Q: What does r²SCAN give for monoclinic manganese(III) oxide (space group #14)?
A: The heat of formation is -2.02 eV/atom.
Measurements on Mn2O3 (phase not stated) find a formation enthalpy of -957.6 kJ/mol, or -1.985 eV/atom (298 K).

Task: estimate the r²SCAN result for monoclinic Li₄Ba₃Si₂N₆ (space group #12).
Answer: ρ_calc 4.79 g/cm^3 and cohesion energy 4.34 eV/atom

Q: What does PBEsol+DMFT at 600 K with a fixed double counting, paramagnetic give for rhombohedral Fe₂Pd₄GaSb (space group #166) (double counting: fixed, kelvin: 600)?
A: The Eg (DMFT, paramagnetic) is 0.0 eV, the maximum persistent local moment μ_loc (one Cartesian component, paramagnetic DMFT) is 2.8 μ_B and the largest equal-time local moment along one axis in DMFT is 2.93 μ_B.

Q: What does r2SCAN+U+V (U and V by linear response) give for FeCO3 (space group C2/c)?
A: The r2SCAN+U+V band gap is 5.04 eV.

Q: What does r²SCAN give for copper molybdate-III?
A: The mean atomic volume is 11.1 A^3/atom.
When it is measured, the volume is 11.13 Å³/atom (diffraction).

Q: What does r²SCAN give for trigonal EuH₂B₂O₅ (space group #157) (remark: the magnetic order is undecided)?
A: The site magnetic moment (max.) is 6.84 μ_B, the saturation magnetic polarisation Js is 1.00 T and the E(lowest non-FM order) − E(FM) is 0.0 meV per magnetic atom.

Task: estimate the r²SCAN result for Ba2CuO2I2 (space group I4/mmm).
Answer: ρ_calc 5.61 g/cm^3, energy relative to competing phases 69 meV atom⁻¹ and cohesion energy 4.23 eV/atom

Q: What does r2SCAN+U give for rhombohedral FeSbO₃ (space group #160)?
A: The heat of formation is -1.52 eV/atom.

Q: What does GGA-PBE give for monoclinic Ti₂O₂(BO₃) (space group #15)?
A: The ρ_calc is 3.91 g/cm^3, the energy relative to competing phases is 40 meV atom⁻¹, the cohesion energy is 6.82 eV/atom and the DOS at the Fermi level is 0.19 per eV per atom.

Q: What does r²SCAN give for CaCeF6 (space group Pmma) (no spin)?
A: The theoretical minimum direct band gap is 2.60 eV.

Task: estimate the r2SCAN+rVV10 result for LaScOSe2 (space group Pnma).
Answer: heat of formation -2.78 eV/atom

Task: estimate the HSE result for trigonal LiZrNF₂ (space group #156).
Answer: theoretical bandgap energy 4.50 eV

Task: estimate the r²SCAN result for monoclinic Sr₂FeTcO₆ (space group #12).
Answer: ρ_calc 5.69 g/cm^3, energy relative to competing phases 32 meV atom⁻¹, cohesion energy 5.49 eV/atom and DOS at the Fermi level 0.32 per eV per atom

Task: estimate the r2SCAN+rVV10 result for WNBr3 (space group Cmc21).
Answer: heat of formation -0.54 eV/atom

Q: What does PBE against the same mixture give for cubic NaCu₃O₄ (space group #223) (compare: mixture)?
A: The ΔE_PBE vs. competing-phase mixture is 26 meV atom⁻¹.

Q: What does r²SCAN give for monoclinic FeInO₂(OH)₂ (space group #9)?
A: The magnetic moment is 0.00 Bohr magnetons per atom.